DFT results

CaO<sub>8</sub>S<sub>2</sub>Sr (R-3), uniaxial [0001] strain of +1.6%, laterally clamped / MVS / conduction-band effective mass: 0.50 m_0
cubic Cl<sub>6</sub>K<sub>2</sub>Te, with the lattice vectors of Rb<sub>2</sub>TeCl<sub>6</sub> / PBEsol / mean nearest-neighbour distance: 2.776 Å / avg. NN distance at the K site (12 neighbors): 3.607 Å
In5AlN3Sb3 (Amm2) / BEEF-vdW / theoretical band gap E<sub>g</sub>: 0.00 eV
BeCu<sub>4</sub>S<sub>5</sub> (R3m), (11-20) in-plane biaxial strain of -0.5% / r2SCAN / strain perpendicular to the (11-20) plane: 0.536 %
HgCd6Te7 (I-4m2) / MACE-MPA-0 (machine-learned potential) / ΔH<sub>f</sub>: -0.45 eV atom⁻¹
hexagonal NaPuCO₅ (P6₃/mmc) / PBEsol+SOC / net magnetic moment μ: 0.35 μB/atom
Cd<sub>5</sub>HfSc<sub>4</sub> (P4/mmm) / MACE-MPA-0 (machine-learned potential) / elastic tensor component C<sub>44</sub>: 61.60 GPa / Voigt-Reuss-Hill Poisson ratio ν<sub>VRH</sub>: 0.307 / longitudinal sound velocity v<sub>l</sub> (polycrystalline): 4.046 km s⁻¹ / polycrystalline transverse sound velocity: 2.135 km s⁻¹ / Debye temperature (elastic): 253.3 K
Hf2Fe6B (Fm-3m) / r2SCAN / average volume per atom: 12.4 Å³ per atom
CoPt3 (Pm-3m), +1% uniaxial strain along [001] / PBEsol / net magnetic moment μ: 0.71 μB/atom; vs measured: unstrained Co0.25Pt0.75 (Pm-3m): saturation moment per atom = 0.7 μB
Al3BN2P2 (P3m1) / HSE06 (remark: doubtful: it includes the strain energy of another functional's geometry) / ΔH<sub>f</sub>: -0.75 eV atom⁻¹
Pt5Co2Sn (I4/mmm) / MACE-MPA-0 (machine-learned potential) / bulk modulus K: 209 GPa
Mg4Zn4S7Se (P3m1), +3% biaxial strain in the (10-10) plane / r2SCAN / theoretical E<sub>g</sub> (direct): 2.239 eV
Ba2Zn7Cd (P-4m2) / WC / electronic density of states near the Fermi level (within about 0.2 eV): 0.707 states/eV per atom
N<sub>2</sub>PbTi<sub>4</sub>Zn (P-6m2), (0001) in-plane biaxial strain of +1.6% / LDA / electronic density of states near the Fermi level (within about 0.2 eV): 0.580 states/eV per atom / strain-induced change in total energy: 6.070 meV per atom / average of the two in-plane principal stresses (tension taken as positive): 4.620 GPa
Cd<sub>2</sub>Fe<sub>3</sub>Tl (P4/mmm) / SevenNet-l3i5 (machine-learned potential) / average volume per atom: 16.4 Å³ per atom
In<sub>2</sub>Pt<sub>5</sub>Sc (I4/mmm), (001) in-plane biaxial strain of -1.5% / PBEsol / electronic density of states near the Fermi level (within about 0.2 eV): 0.326 states/eV per atom / strain-induced change in total energy: 5.140 meV per atom / average of the two in-plane principal stresses (tension taken as positive): -3.365 GPa
Cl<sub>8</sub>KNaTl<sub>2</sub> (I-4), uniaxial strain ε = -2% along [100] / r2SCAN / theoretical band gap E<sub>g</sub>: 2.56 eV
Pt<sub>2</sub>SSe<sub>5</sub>Sn (Cm) / r2SCAN+D3(BJ) / avg. NN distance at the Sn site (6 neighbors): 2.655 Å
CsHgN<sub>3</sub>O<sub>6</sub> (R3), (0001) in-plane biaxial strain of -4.5% / HSE06 / strain perpendicular to the (0001) plane: 5.076 %
CsRbLaRuO6 (F-43m) / revTPSS / electronic density of states near the Fermi level (within about 0.2 eV): 0.556 states/eV per atom
Pd<sub>7</sub>V<sub>3</sub> (C2/m), ferromagnetic order / PBEsol / electronic density of states near the Fermi level (within about 0.4 eV): 1.078 states/eV per atom / electron spin polarization in an energy window around E<sub>F</sub>: 26.42 % / maximum local spin moment: 1.039 μB
CoFeNi<sub>2</sub> (Imm2), with the lattice vectors of RuCoNi<sub>2</sub> / MVS / theoretical band gap E<sub>g</sub>: 0.00 eV
Be<sub>8</sub>Ta<sub>3</sub>Zr (Fmmm) / HSE06 / theoretical band gap E<sub>g</sub>: 0.00 eV
cubic antiperovskite Ca<sub>3</sub>GeO (Pm-3m), pressurized to 3 GPa / WC / average volume per atom: 19.6 Å³ per atom; vs measured: Ca3GeO (Pm-3m) at ambient pressure: volume = 21.14 Å³/atom (diffraction)
Cu2Ni (Cmcm) / AM05 / electronic density of states near the Fermi level (within about 0.2 eV): 0.516 states/eV per atom
Co<sub>2</sub>MoNbSi<sub>4</sub> (P-4m2) / WC / electronic density of states near the Fermi level (within about 0.2 eV): 0.873 states/eV per atom
Cu<sub>3</sub>Pt<sub>4</sub> (R3) / r2SCAN / electronic density of states near the Fermi level (within about 0.2 eV): 0.752 states/eV per atom
C<sub>8</sub>H<sub>22</sub>N<sub>2</sub>O<sub>20</sub> (P-1) / rVV10 (remark: doubtful) / directionally averaged hole effective mass (harmonic mean): 8.608 m_0
Cu<sub>3</sub>In<sub>3</sub>Ni<sub>4</sub> (P2/m) / MACE-MPA-0 (machine-learned potential) / average volume per atom: 15.7 Å³ per atom
Co<sub>4</sub>FeNi<sub>2</sub> (R3m), (0001) in-plane biaxial strain of -0.5% / PBEsol / electronic density of states near the Fermi level (within about 0.2 eV): 1.119 states/eV per atom / electron spin polarization in an energy window around E<sub>F</sub>: -57.83 % / maximum local spin moment: 2.160 μB / strain-induced change in total energy: 0.833 meV per atom / average of the two in-plane principal stresses (tension taken as positive): -2.446 GPa
Cu₂Rb₅KBr₄ (C2/m, no. 12), on the lattice of KRb5Au2Br4 / DD-PBE0+SOC / theoretical E<sub>g</sub> (direct): 3.613 eV
PbZn6S7 (R3m), on the lattice of CdZn6S7 / HSE06 / theoretical band gap E<sub>g</sub>: 1.48 eV